## AgNiRu2 (space group R-3m)
revTPSS results
calculated band gap: 0.00 eV

## WHfS2Te2 (space group P-6m2), -1% biaxial strain in the (0001) plane
vdW-DF-C09 results
D(E) averaged from about 0.2 eV below to about 0.2 eV above EF: 0.485 states/eV per atom

## WTa2CN2 (space group Pm), +2.4% uniaxial deformation along [001]
r2SCAN results
unit-cell parameter a: 5.169 angstrom
unit cell dimension b: 2.882 angstrom
lattice parameter c: 5.362 angstrom
density: 14.12 g/cm3
nearest-neighbor distance averaged over all atoms: 2.087 angstrom
shortest center-to-vertex distance in the W coordination polyhedron: 2.142 angstrom

## ordered Al0.75Ga0.25N (space group Pm-3m), under biaxial strain of +1.5% in the (001) plane
LAK results
strain-induced change in total energy: 4.822 meV per atom
mean in-plane stress σ∥ (positive = tensile): 6.655 GPa

## Mg3Li2As2Te (space group P4/mmm), using the Li2Mg3As2Se cell parameters
r2SCAN+D3(BJ) results
D(E) averaged from about 0.2 eV below to about 0.2 eV above EF: 0.244 states/eV per atom

## Hf2WSiO8 (space group Pm)
PBEsol results
volume: 10.9 Å³ per atom

## PtSi (platinum monosilicide) (space group P213)
revPBE results
D(E) averaged from about 0.2 eV below to about 0.2 eV above EF: 0.249 states/eV per atom

## MgSiAs2 (magnesium silicon arsenide) (space group Pna21)
HSE06@PBE results
calculated smallest valence-to-conduction band gap at the same k-point: 2.225 eV
expt.: MgSiAs2 (I-42d): band gap 1.83 eV

## Zr2HfSiN2 (space group Amm2)
SevenNet-l3i5 (machine-learned potential) results
remark: without LO-TO splitting
highest phonon wavenumber at q = 0 (without LO–TO splitting): 545 cm-1

## titanium(IV) oxide(B), +1.2% uniaxial deformation along [001]
GFN1-xTB (tight binding) results
strain-induced change in total energy: 0.902 meV per atom
uniaxial stress σ (positive in tension): 2.216 GPa

## ordered Zr0.5Hf0.5O2 (space group I-4m2), using the ZrTiO4 cell parameters
r2SCAN+rVV10 results
calculated smallest valence-to-conduction band gap at the same k-point: 5.021 eV

## NiCoGeSi (space group P4mm), under biaxial strain of +3% in the (100) plane
PET-OMat-S (machine-learned potential) results
volume: 12.4 Å³ per atom

## Hg9Co2K (space group P6/mmm), -1% uniaxial deformation along [1-100]
PBE results
magnetic moment: 0.20 μB per atom

## ordered Ru2Ge0.5Si0.5 (space group P-6m2)
PBE results
unit-cell parameter a: 4.253 angstrom
lattice parameter c: 5.301 angstrom
density: 10.10 g/cm3
nearest-neighbor distance averaged over all atoms: 2.507 angstrom

## CsLiMoO4 (caesium lithium molybdate) (space group F-43m)
AM05 results
remark: without LO-TO splitting
highest phonon wavenumber at q = 0 (without LO–TO splitting): 953 cm-1
expt.: highest zone-centre phonon 925 cm⁻¹ (single crystal, stimulated Raman scattering)

## ZrTi3Si3Ge (space group Pm), +0.8% biaxial strain in the (001) plane
PET-OMat-S (machine-learned potential) results
volume: 16.2 Å³ per atom

## Ni2CuSr2O5 (space group Cmmm)
PBE+U results
calculated gap between occupied and unoccupied bands at the sampled k-points (may overestimate the band gap, reported as 0 below 0.1 eV): 0.00 eV

## Al3Cu2Ni (space group Fmm2)
PBEsol results
volume: 14.0 Å³ per atom

## GaIn2Sc3N6 (space group R3)
PBE results
unit-cell parameter a: 6.076 angstrom
lattice parameter c: 16.29 angstrom
density: 4.957 g/cm3
nearest-neighbor distance averaged over all atoms: 2.064 angstrom

## Ni3Co3FeMn (space group P4mm)
PBEsol results
D(E) averaged from about 0.2 eV below to about 0.2 eV above EF: 1.103 states/eV per atom
spin polarization ratio near the Fermi energy: -26.38 %
highest spin magnetic moment among all atomic sites: 3.080 μ_B

## PtCoGe2 (space group P21)
MACE-MPA-0 (machine-learned potential) results
remark: doubtful: it relaxed to a cell whose proportions differ from the given one's by over 8%
wavenumber of the lowest-lying optical phonon at the Brillouin zone centre (negative if imaginary): 58.28 cm-1

## CrInO3 (space group Pna21), under biaxial strain of +0.8% in the (100) plane
MACE-MPA-0 (machine-learned potential) results
volume: 11.2 Å³ per atom

## ordered Ni3Ge0.5Si0.5 (space group P4/mmm), +2% uniaxial deformation along [001]
PBE results
average transverse strain: -0.648 %

## Pd2Pt3Fe (space group Pmmm), using the FePt3Ni2 cell parameters
PBE results
highest spin magnetic moment among all atomic sites: 2.899 μ_B

## Li6PBi (space group P-6m2), under biaxial strain of -0.75% in the (0001) plane
PBE results
calculated smallest valence-to-conduction band gap at the same k-point: 1.114 eV

## B4N3As (space group Imm2)
PBE+D3 results
D(E) averaged from about 0.2 eV below to about 0.2 eV above EF: 0.050 states/eV per atom

## CdI2-type platinum(IV) selenide, -2.4% uniaxial deformation along [1-100]
PBE+D3(BJ) results
average transverse strain: 1.001 %

## ZrSi2N4 (space group R3m)
PBEsol results
wavenumber of the lowest-lying optical phonon at the Brillouin zone centre (negative if imaginary): 135.1 cm-1
mean electronic dielectric constant ε∞: 7.959

## MoSTe (space group R3m)
rVV10 results
volume: 22.1 Å³ per atom

## Co6MoZr (space group Pmm2)
PBE results
D(E) averaged from about 0.2 eV below to about 0.2 eV above EF: 1.156 states/eV per atom
spin polarization ratio near the Fermi energy: -35.56 %
highest spin magnetic moment among all atomic sites: 0.769 μ_B

## CdS (cadmium monosulfide) (space group P63mc), using the CdSe cell parameters
PBEsol results
calculated band gap: 0.79 eV
expt.: unstrained CdS (greenockite, P63mc): band gap 2.4 eV

## Mo2HfN3 (space group C2/m)
PBE results
remark: doubtful: it includes the strain energy of another functional's geometry
E_f: -0.82 eV/atom